## ZnAsP (Cm)
r²SCAN results
volume: 18 Å³ per atom

## ZrSiO4 (P6_3mc)
GGA-PBEsol results
volume: 23 Å³ per atom
observed: ZrSiO4 (I41/amd): volume 10.95 Å³/atom (diffraction)

## L10 PtV, (001)-plane biaxial strain: +2%
LAK results
volume: 15 Å³ per atom
observed: unstrained PtV (P4/mmm): volume 14.08 Å³/atom (diffraction)

## SrO2 (Immm), at 7.5 GPa
HSE results
volume: 14 Å³ per atom
observed: SrO2 (I4/mmm) at ambient pressure: volume 13.76 Å³/atom (diffraction)